Simulation summary

At the PBE+D3 level, the InSb(110) surface (11.7 Å film) shows a surface formation energy of 0.54 J m-2.
According to DFT-PBEsol, the NbNiAl$_2$(100) surface (I$\bar{4}$m2) (5.7 Å film) has a surface formation energy of 2.09 J m-2.
At the revPBE+D3(BJ) level, Se (C2) shows a cell volume per atom of 23.2 Å3/atom. Measurements on Se (P21/c) find a volume of 29.25 Å³/atom (150 K, diffraction).
At the rVV10 level, a sheet of NbW2S6 (Cm) (2 layers) shows a vacuum work function of 5.93 eV.